First-principles data

r²SCAN predicts that Sr2CdAsSb (Cmc21) has a volume of 31.5 Å³ per atom.

r²SCAN gives ordered GaP0.25As0.5Sb0.25 (P-42m) a volume of 23.5 Å³ per atom.

LDA predicts that Ru has a volume of 13.1 Å³ per atom. As measured, Ru (P63/mmc) has a volume of 13.57 Å³/atom (diffraction).

LDA predicts that ordered Mg0.75Cd0.25O (C2/m) has a mean electron effective mass of 0.28 electron masses.